We ran DFT-r2SCAN on monoclinic Tl2ZrS3 in No. 11 and found that its conduction-band effective mass is 1.29 m_e.

When monoclinic Ca2WO5 in No. 14 is calculated with DFT-r2SCAN, the ε_∞ (r2SCAN) is 4.15.

When NaHSe in Pmn21 is calculated with DFT-HSE06, the theoretical direct gap E_g^dir is 3.52 eV.

We ran DFT-r2SCAN on triclinic Na5H5B6O14 in No. 2 and found that its calculated density is 2.31 g/cc, its formation energy ΔE_cp relative to the most competing phases is 54 meV per atom and its E_coh per atom is 5.21 eV/atom.

When rhombohedral Y2CTe in No. 166 is calculated with DFT-r2SCAN, the calculated density is 5.88 g/cc, the formation energy ΔE_cp relative to the most competing phases is 6 meV per atom, the E_coh per atom is 5.62 eV/atom and the DOS at E_F is 0.08 per eV per atom.

We ran r²SCAN with the coupling to phonons on hexagonal LaAuCd in No. 189 and found that its electronic heat capacity coefficient γ_el (r2SCAN functional) is 10.20 mJ/(mol K²).

When orthorhombic Rb3AuSn4 in No. 59 is calculated with DFT-r2SCAN, the conduction-band effective mass is 0.47 m_e.

We ran DFT-r2SCAN on monoclinic Zn2TiO4 in No. 9 and found that its theoretical E_gap is 2.20 eV. Measurements on Zn2TiO4 (cubic inverse spinel, Fd-3m) find an optical gap of 3.56 eV (direct Tauc plot, phase assigned within multiphase powder, diffuse reflectance Tauc plot).

We ran DFT-r2SCAN on tetragonal CaCu2Si2 in No. 139 and found that its formation energy per atom is -0.43 eV/atom.

When rhombohedral Hf3CS2 in No. 166 is calculated with DFT-r2SCAN, the mean atomic volume is 15.6 Å3/atom.

We ran DFT-HSE06 on trigonal Na2ThP2 in No. 164 and found that its theoretical E_gap is 1.98 eV.

When orthorhombic KLi2As in No. 59 is calculated with DFT-HSE06, the theoretical direct gap E_g^dir is 1.38 eV.

We ran DFT-r2SCAN on β-GdH2 and found that its net spin moment is 0.00 Bohr magnetons per atom.

When hexagonal Zr5Ir3C in No. 193 is calculated with a learned potential, Reuss's bound at 300 K, on a structure that the potential relaxed and DFT didn't, the Reuss bulk modulus at 300 K from a machine-learning interatomic potential is 180 GPa.

We ran r²SCAN+rVV10 on rhombohedral CaSn3As4 in No. 166 and found that its mean atomic volume is 23.8 Å3/atom.

We ran DFT-r2SCAN on C49 TiSi2 and found that its formation energy per atom is -0.55 eV/atom. In the lab, TiSi2 (orthorhombic, Fddd) shows a formation enthalpy of -42.9 kcal/mol.

We ran r²SCAN+D4 on trigonal CdSb2Br2 in No. 164 and found that its smallest separation ΔE_min to the next band for near-edge hole states is 0.00 eV, its minimum eigenvalue of the hole effective-mass tensor is 0.25 m_e, its splitting between the top two valence bands at the VBM is 0.00 eV and its avg. intralayer hole eff. mass is 0.25 m_e.

We ran DFT-r2SCAN on trigonal SrCa2N2 in No. 164 and found that its clamped-ion dielectric permittivity ε(∞) is 5.50, its lowest zone-center optical phonon frequency is 86 cm⁻¹, its highest phonon frequency at Γ with the non-analytical term correction is 532 cm⁻¹ and its average frequency of the IR-active modes is 123 cm⁻¹.

When CaICl in P213 is calculated with DFT-r2SCAN, the calculated density is 3.51 g/cc and the E_coh per atom is 3.82 eV/atom.

When cubic Cd6PtO8 in No. 225 is calculated with DFT-HSE06, the theoretical direct gap E_g^dir is 1.10 eV, the calculated density is 8.16 g/cc and the formation energy ΔE_cp relative to the most competing phases is -12 meV per atom.

We ran DFT-r2SCAN on tetragonal Li2In3 in No. 123 and found that its formation energy per atom is -0.26 eV/atom.

When orthorhombic K2Ni3Te4 in No. 69 is calculated with r²SCAN+rVV10, the net spin moment is 0.00 Bohr magnetons per atom.

We ran G₀W₀@r²SCAN on half-Heusler ZrIrSb (start: r²SCAN) and found that its minimum direct G0W0 band gap (r2SCAN starting point) is 2.23 eV and its difference between the direct and fundamental band gaps (G0W0 from r2SCAN) is 0.31 eV. Experimentally, ZrIrSb (F-43m) has a smallest direct gap of 1.9 eV (powder, diffuse reflectance).

When Cd5In2Te8 in I-4m2 is calculated with r²SCAN+rVV10, the net spin moment is 0.00 Bohr magnetons per atom.